Simulation summary

ISi2Te2 (P-1), P at the Si position (P(Si)) (next to 1 Si and 3 Te), 1 out of 12
functional: HSE06+D3(BJ)
remark: doubtful
computed widest gap near the Fermi level: 0.780 eV

Ca2LaO6Sb (P2_1/c), (001) slab, 4.1 Å thick film
functional: r²SCAN
surface energy: 1.54 J/m2

Bi4BrCa4I3O8 (Cm)
functional: HSE
remark: doubtful: it includes the strain energy of another functional's geometry
energy of mixing from CaBiO2I and CaBiO2Br in the Cmcm structure: 2.078 meV/atom

rhombohedral graphite (C), substitutional Li (Li(C)), 1 out of 64
functional: r2SCAN+rVV10
remark: doubtful: the k-mesh, or the interpolation on it, may be too coarse
lattice constant c: 10.19 Å
change in volume per atom: 2.547 %

Nb-V-Ru-Zn compound NbV2Ru6Zn3 (Immm)
functional: HSE
density of states within about 0.4 eV of the Fermi level: 0.644 states/eV per atom
energy of mixing from NbRu2Zn and VRu2Zn in the Fm-3m structure: 4.747 meV/atom

CuAuSn (F-43m), neutral Sn-on-Au antisite, 24-atom cell, from the pure elements
functional: GGA-PBEsol
remark: doubtful
formation energy: -0.01 eV

Mg2TaN3, (100) film, about 10 Å thick ({11-20} on the underlying hexagonal axes), with Zn for the outermost Mg
functional: DFT-LDA
electron affinity: 3.88 eV

Ge5S2SeTe2 (Cm)
functional: MACE-MPA-0 (machine-learned potential)
remark: without LO-TO splitting
highest zone-center phonon: 248 cm-1

YSc2N3 (yttrium scandium nitride) (P4/nmm), (100) slab, 6.5 Å thick film
functional: HSE
computed band gap: 1.76 eV

OS2Y2 (P2_1/c), Se at the S position (Se(S)) (5-fold site), 1 out of 16
functional: HSE
computed widest gap near the Fermi level: 3.537 eV
computed gap between filled and empty levels: 3.537 eV

Be2ZnSe3 (beryllium zinc selenide) (Cc), Sb at the Se position (Sb(Se)) (site 1 of 3), 1 out of 18
functional: r²SCAN
substitution energy: 3.32 eV

ScZr2N3 (scandium zirconium nitride), slab model of the (10-10) surface, t_film ≈ 11 Å, surface ∥ parent {211}_cubic
functional: HSE
computed band gap: 0.00 eV

MgYGaS4 (Imma), neutral Mg-on-Ga antisite, 28-atom cell, from the pure elements
functional: r²SCAN
formation energy: -0.29 eV

CsH2N (P21/m), (010) surface, 10.4 Å film
functional: HSE
ionization potential: 3.64 eV

La-Cu compound La3Cu (Pnma), K at the La position (K(La)) (15-fold site), 1 out of 24
functional: HSE
density of states within about 0.4 eV of the Fermi level: 0.988 states/eV per atom

Ca4GeS5 (I4)
functional: GGA-PBEsol
remark: without LO-TO splitting
highest zone-center phonon: 259 cm-1

AgAlGaLiS4 (I-4)
functional: GGA-PBEsol
computed band gap: 2.32 eV

VO2 (vanadium oxide) (I4/m), (100) slab, 15.0 Å thick film
functional: HSE
remark: doubtful: it includes the strain energy of another functional's geometry
surface energy: 0.47 J/m2

BeIn2GeN4 (I-42m)
functional: EV93
hole mass (harmonic mean over directions): 0.336 m_e

Mg-Sc-Ir compound MgSc5Ir4 (P4/mmm), (110) slab, 8.9 Å thick film
functional: r²SCAN
mean distance to the nearest neighbour: 2.714 Å
distance between the film's outermost nuclei: 7.040 Å
shortest distance between two atoms: 2.603 Å

Zr5Te4 (zirconium telluride) (I4/m), N at the Te position (N(Te)), 1 out of 12
functional: HISS
density of states within about 0.4 eV of the Fermi level: 0.462 states/eV per atom

cubic double perovskite AlNbO6Sr2, Pd at the Nb position (Pd(Nb)), 1 out of 4
functional: TM
remark: doubtful: it includes the strain energy of another functional's geometry
substitution energy: 9.91 eV

Hf2Mn3Ge (hafnium manganese germanide) (P6_3/mmc), (10-10) slab, 8.5 Å thick film
functional: HISS
computed band gap: 0.00 eV

In2GaAlN4 (indium gallium aluminum nitride) (P-42m), Pb at the Ga position (Pb(Ga)), 1 out of 4
functional: GGA-PBEsol
substitution energy: 3.10 eV

Ca3Ga4Si2 (calcium gallium silicide), slab model of the (110) surface, ≈8-Å-thick layer, indices in the ordered crystal's lattice basis
functional: HSE
remark: doubtful: this k-mesh is coarse for a metal
work function: 4.06 eV

PRuSe (P2_1/c), (010) slab, 5.9 Å thick film
functional: sX-LDA
electron affinity: 4.91 eV

Mg-La-Au-Zn compound MgLaAu2Zn2 (P-3m1)
functional: MACE-MPA-0 (machine-learned potential)
lowest optical phonon at the zone centre (negative if imaginary): 52.23 cm⁻¹

Ge2SSe (Pmc2_1), 2D sheet, 2-layer slab
functional: SCAN
remark: doubtful
ionization potential: 4.92 eV
measured: Ge2SSe (alloy, Pnma): ionisation energy 5.6 eV (XPS)

Co5Te6 (cobalt telluride), slab model of the (10-11) surface, thickness of about 11 Å, with substitution of the outermost Te by Se
functional: GGA-PBEsol
mean distance to the nearest neighbour: 2.410 Å
height between the outermost atoms: 9.230 Å
distance from a replaced site to the nearest atom of the rest of the film: 2.309 Å

Br4I2K2Ti (C2/m), (001) slab, 6.2 Å thick film
functional: HSE
ionization potential: 6.67 eV

ZrCoC (zirconium cobalt carbide) (P-62m), (10-10) slab, 5.1 Å thick film
functional: HSE
computed band gap: 0.00 eV

Cu2Te (copper telluride) (Cmcm), 2D sheet, 2-layer slab
functional: r2SCAN+rVV10
remark: doubtful: the k-mesh, or the interpolation on it, may be too coarse
density of states within about 0.2 eV of the Fermi level: 0.571 states/eV per atom